Computed values

HSE06 predicts that Cs4RbAuO2Se [P4/mmm] has a volume of 36.9 Å3/atom.
r2SCAN predicts that BeHg₃Se₂Te₂ [Cmm2] has a calculated lowest direct band-gap energy E_dir of 0.453 eV.
PBEsol gives MgZrRuRh [P4̄2m] (remark: doubtful) a total energy with respect to the F4̄3m-ordered phase of 13.47 meV/atom.
HSE06+D3 gives C₆H₈N₁₀O₁₀ [P1̄] (biaxially strained by +0.5% in the (001) plane) a unit-cell edge length a of 6.742 Å, a unit-cell parameter b of 6.791 Å, a c-axis length of 8.131 Å, a crystallographic density Dx of 1.831 g/cm3, a mean NN distance of 1.202 Å and a minimum first-shell distance around H of 1.020 Å. In the lab, C6H8N10O10 (P-1) shows a = 6.713, b = 6.77, c = 8.138 Å (173 K, X-ray diffraction, on the paper's own axes).
HSE06 predicts that delta′-Ti₂N [I4₁/amd] (ε_[001] = +2.4%, uniaxial) has a calculated energy band gap of 0.00 eV.
r2SCAN predicts that Y2Pt4ZnGa3 [P-4m2] (-3.6% uniaxial strain along [110]) has an average transverse strain of 1.214 %.
HSE06+BSE predicts that Sr₂ZrHfO₆ [Fm3̄m] (constrained to the Sr₂ZrTiO₆ lattice) has a n(589 nm) with excitonic effects of 2.083.
LDA gives CO₂ [P4₂/mnm] (pressurized to 2 GPa) (remark: without LO-TO splitting) a highest Γ-point phonon frequency of 2393 cm^-1. When CO2 (alpha-CO2 (cubic), Pa-3) is measured, the highest zone-centre phonon is 2344 cm⁻¹ (film, 65 K, infrared transmission spectroscopy).
PBEsol predicts that CsSnH [P2₁/m] has a Debye temperature derived from elastic moduli of 121.0 K.
PET-OMAD-S (machine-learned potential) gives Cs₂GeClBr₃ [Immm] (remark: without LO-TO splitting) a highest Γ-point phonon frequency of 122 cm^-1.
PBEsol predicts that tetragonal Cu₂CdGeSe₄ has a volume of 22.6 Å3/atom.
r2SCAN+D3(BJ) gives W4Se5Te3 [P3m1] (-1% biaxial strain in the (0001) plane) a strain along the (0001) plane normal of 0.423 %.